{"compound": "Ti3Ir2NiIn2Si", "space_group": "Ama2", "method": "DFT (PBEsol)", "D(E) averaged from about 0.4 eV below to about 0.4 eV above E_F [states/eV per atom]": 0.466, "E − E(Amm2 ordering) [meV per atom]": 28.93}
{"compound": "Nb5Pd", "space_group": "Cmmm", "method": "DFT (PBEsol)", "volume per atom [Å³/atom]": 16.9}
{"compound": "Föppl-structure LiO", "system": "-4.5% biaxial strain in the (10-10) plane, other dimensions held", "method": "HSE06 hybrid DFT", "theoretical E_g (direct) [eV]": 4.910, "harmonic average of the effective mass of holes over crystal directions [m_e]": 1.874, "energy difference ΔE with respect to the unstrained lattice [meV per atom]": 24.17, "average in-plane stress (tensile positive) [GPa]": -11.33, "measured": "unstrained LiO (P63/mmc): optical gap = 3.0 eV (powder, 295 K, UV/Vis diffuse reflectance)"}
{"compound": "Ba2LaAcO4I2", "space_group": "Amm2", "method": "MACE-MPA-0 (machine-learned potential)", "volume per atom [Å³/atom]": 27.3}
{"compound": "ordered Hf0.5Zr1.5PbAs", "space_group": "P-3m1", "system": "P-3m1 order with 17% unlike pairs", "method": "DFT (PBEsol)", "D(E) averaged from about 0.4 eV below to about 0.4 eV above E_F [states/eV per atom]": 0.632, "E − E(P3m1 ordering) [meV per atom]": 0.029}
{"compound": "InSb", "space_group": "Pmna", "method": "HSE06 hybrid DFT", "heat of formation [eV atom⁻¹]": 0.10, "measured": "InSb (F-43m): formation enthalpy = -30.5 kJ/mol"}
{"compound": "BiInCl6", "space_group": "R-3", "method": "PET-OMat-S+D3(BJ) (machine-learned potential)", "C44 [GPa]": 21.36, "ν_H": 0.270, "polycrystalline longitudinal elastic wave velocity v_l [km/s]": 3.385, "polycrystalline shear wave velocity [km/s]": 1.900, "Debye temperature from elastic constants [K]": 211.2}
{"compound": "C7H7IN2S", "space_group": "P-1", "system": "at 2 GPa", "method": "HSE06+D3", "theoretical electronic band gap [eV]": 4.01}
{"compound": "C6H6AlIO2", "space_group": "P-1", "method": "vdW-DF2", "remark": "doubtful", "harmonic average of the effective mass of holes over crystal directions [m_e]": 2.740}
{"compound": "wurtzite MgSe", "space_group": "P63mc", "method": "GLLB-SC", "theoretical electronic band gap [eV]": 4.99, "measured": "MgSe (zinc blende, F-43m): band gap = 4.05 eV (300 K)"}
{"compound": "Ga4NP2As", "space_group": "Cm", "system": "-3% uniaxial strain along [001]", "method": "r2SCAN meta-GGA", "volume per atom [Å³/atom]": 18.0}
{"compound": "Li2AuTaSe2S2", "space_group": "Fmm2", "method": "r2SCAN+SOC", "harmonic average of the effective mass of holes over crystal directions [m_e]": 1.214}
{"compound": "ordered In0.2Ga0.8P0.4As0.6", "space_group": "Imm2", "method": "HSE06 hybrid DFT", "unit-cell parameter a [Å]": 4.003, "unit-cell parameter b [Å]": 4.012, "c [Å]": 28.46, "crystal density [g cm⁻³]": 4.944, "mean nearest-neighbour distance [Å]": 2.438, "distance from gallium to the closest atom in its first coordination shell [Å]": 2.393}
{"compound": "PdAu", "space_group": "Imma", "method": "r2SCAN meta-GGA", "E − E(R-3m ordering) [meV per atom]": -9.394}
{"compound": "Ti3Te4", "space_group": "C2/m", "system": "at 1.5 GPa", "method": "DFT (PBEsol)", "volume per atom [Å³/atom]": 22.5}
{"compound": "ScTaO4", "space_group": "P1", "method": "DFT (PBEsol)", "electron effective mass [m_e]": 1.87}
{"compound": "CaAg2SnTe4", "space_group": "I-42m", "method": "DD-RSH-CAM", "theoretical E_g (direct) [eV]": 1.496}
{"compound": "Ta3Ti2W3", "space_group": "Immm", "system": "+1.6% uniaxial strain along [001]", "method": "r2SCAN meta-GGA", "unit-cell parameter a [Å]": 3.216, "unit-cell parameter b [Å]": 4.517, "c [Å]": 18.67, "crystal density [g cm⁻³]": 14.58, "mean nearest-neighbour distance [Å]": 2.736, "distance from tungsten to the closest atom in its first coordination shell [Å]": 2.700}
{"compound": "Hg2Cd2S2TeSe", "space_group": "P1", "method": "SCAN0", "theoretical electronic band gap [eV]": 1.11}
{"compound": "C6H8O4", "space_group": "P1", "system": "at 1 GPa", "method": "rVV10", "theoretical electronic band gap [eV]": 2.91}
{"compound": "YLuSn", "space_group": "P4/nmm", "method": "PET-OMAD-S (machine-learned potential)", "volume per atom [Å³/atom]": 26.9}
{"compound": "Ni2Co3Ge", "space_group": "P-3m1", "method": "SCAN", "remark": "doubtful", "volume per atom [Å³/atom]": 11.2}
{"compound": "Hf3Mn2Pd", "space_group": "P4/mmm", "method": "AM05", "remark": "doubtful: the average over energy may be far from the value at the Fermi level itself, and can even change the other way", "D(E) averaged from about 0.2 eV below to about 0.2 eV above E_F [states/eV per atom]": 0.567}
{"compound": "In5Ga2BN8", "space_group": "P3m1", "method": "r2SCAN meta-GGA", "crystal density [g cm⁻³]": 6.464, "mean nearest-neighbour distance [Å]": 1.966, "unit-cell parameter a [Å]": 3.362, "c [Å]": 21.95, "mean bond length between the B site and its 4 nearest neighbours [Å]": 1.872}